We ran DFT-r2SCAN on SrPuN2 (P63/mmc) and found that its calculated band-gap energy (incl. SOC) is 0.16 eV.

When IrSe2Br12 (C2/m) is calculated with r²SCAN+rVV10, the calculated band-gap energy (incl. SOC) is 0.30 eV.

When Li2BaIrBr8 (P2/m) is calculated with r²SCAN+rVV10, the calculated band-gap energy (incl. SOC) is 0.22 eV.

When Li2Pu2Br7 (#2) is calculated with r²SCAN+rVV10, the calculated band-gap energy (incl. SOC) is 0.30 eV.

We ran DFT-r2SCAN on Rb2Mg3NpF12 (#166) and found that its calculated band-gap energy (incl. SOC) is 1.35 eV.

When Bi2SnSe4 (#166) is calculated with GW (G0W0 from r²SCAN), the calculated band-gap energy (incl. SOC) is 0.26 eV and the calculated smallest direct gap including spin–orbit coupling (SOC) is 0.26 eV.

We ran DFT-r2SCAN on Ba7Ir(BO3)6 (#148) and found that its calculated band-gap energy (incl. SOC) is 0.68 eV.

We ran DFT-HSE06 on Tl3ErI6 (C2) (remark: 4f levels left out) and found that its calculated band-gap energy (incl. SOC) is 2.85 eV and its calculated smallest direct gap including spin–orbit coupling (SOC) is 3.05 eV.

When TlPbPrBr6 (#163) is calculated with DFT-HSE06 (remark: 4f levels left out), the calculated band-gap energy (incl. SOC) is 3.57 eV and the calculated smallest direct gap including spin–orbit coupling (SOC) is 3.57 eV.

When Tl2Np2ZrSe6 (#12) is calculated with r²SCAN+rVV10, the calculated band-gap energy (incl. SOC) is 0.33 eV.

When a chemically disordered alloy of CdSi0.5Sn0.5As2 (#122) is calculated with DFT-HSE06, the calculated band-gap energy (incl. SOC) is 0.73 eV.

When Rb3Np3ZrSe8 (#166) is calculated with r²SCAN+rVV10, the calculated band-gap energy (incl. SOC) is 0.15 eV.

We ran DFT-r2SCAN on CrNi5Pt2 (#55) and found that its calculated band-gap energy (incl. SOC) is 0.00 eV.

When Mg2CdPuO6 (#146) is calculated with DFT-r2SCAN, the calculated band-gap energy (incl. SOC) is 1.26 eV.

We ran r²SCAN+rVV10 on K2NpPuS4 (#10) and found that its calculated band-gap energy (incl. SOC) is 0.26 eV.

When IrF4 (#19) is calculated with DFT-r2SCAN, the calculated band-gap energy (incl. SOC) is 0.59 eV.

When Na2RhNpSe4 (#10) is calculated with DFT-r2SCAN, the calculated band-gap energy (incl. SOC) is 0.07 eV.

When TiIrZnAl (#216) is calculated with GW (G0W0 from r²SCAN), the calculated band-gap energy (incl. SOC) is 0.44 eV.

We ran DFT-HSE06 on NdBi2O4I (#123) (remark: 4f levels left out) and found that its calculated band-gap energy (incl. SOC) is 1.64 eV and its calculated smallest direct gap including spin–orbit coupling (SOC) is 1.86 eV.

When Na2DyBiSe4 (#10) is calculated with DFT-HSE06 (remark: 4f levels left out), the calculated band-gap energy (incl. SOC) is 1.83 eV and the calculated smallest direct gap including spin–orbit coupling (SOC) is 1.97 eV.

When Tl3PmBi2S6 (#12) is calculated with DFT-HSE06 (remark: 4f levels left out), the calculated band-gap energy (incl. SOC) is 1.21 eV and the calculated smallest direct gap including spin–orbit coupling (SOC) is 1.59 eV.

We ran DFT-r2SCAN on Cs2K2IrO6 (C2/m) and found that its calculated band-gap energy (incl. SOC) is 0.23 eV.

When Na4Y3NpS8 (#166) is calculated with DFT-r2SCAN, the calculated band-gap energy (incl. SOC) is 0.75 eV.

We ran DFT-HSE06 on Pb2TmSbO6 (C2/c) (remark: 4f levels left out) and found that its calculated band-gap energy (incl. SOC) is 3.64 eV and its calculated smallest direct gap including spin–orbit coupling (SOC) is 3.64 eV.

We ran DFT-r2SCAN on Rb3Ac3PuO8 (#166) and found that its calculated band-gap energy (incl. SOC) is 1.03 eV.

Experiment gives RuAl2 (Fddd) a band gap of 0.3 eV (polycrystal, 95% dense, Arrhenius fit of resistivity above 500 K). When RuAl2 (#70) is calculated with GW (G0W0 from HSE06), the calculated band-gap energy (incl. SOC) is 0.54 eV and the calculated smallest direct gap including spin–orbit coupling (SOC) is 1.59 eV.

We ran GW (G0W0 from r²SCAN) on Sb2AsS2 (#12) and found that its calculated band-gap energy (incl. SOC) is 0.69 eV.

When TlErSnCl6 (#149) is calculated with DFT-HSE06 (remark: 4f levels left out), the calculated band-gap energy (incl. SOC) is 4.27 eV and the calculated smallest direct gap including spin–orbit coupling (SOC) is 4.38 eV.

When AgPuMo2O8 (I-4) is calculated with DFT-r2SCAN, the calculated band-gap energy (incl. SOC) is 0.45 eV.

When Cs2Nd2US6 (C2/m) is calculated with r²SCAN+rVV10 (remark: 4f levels left out), the calculated band-gap energy (incl. SOC) is 0.75 eV.

We ran r²SCAN+rVV10 on Tl3HoI6 (#5) (remark: 4f levels left out) and found that its calculated band-gap energy (incl. SOC) is 2.47 eV and its calculated smallest direct gap including spin–orbit coupling (SOC) is 2.68 eV.

We ran DFT-HSE06 on KPbDyBr6 (#163) (remark: 4f levels left out) and found that its calculated band-gap energy (incl. SOC) is 4.16 eV and its calculated smallest direct gap including spin–orbit coupling (SOC) is 4.21 eV.